Calculated properties

formula	symmetry	measured	method	formation enthalpy [eV per atom]
Li3BN2	I41/amd	Li3BN2 (P42/mnm): formation enthalpy -534.5 kJ/mol (high-temperature oxide melt drop solution calorimetry)	r2SCANh	-0.96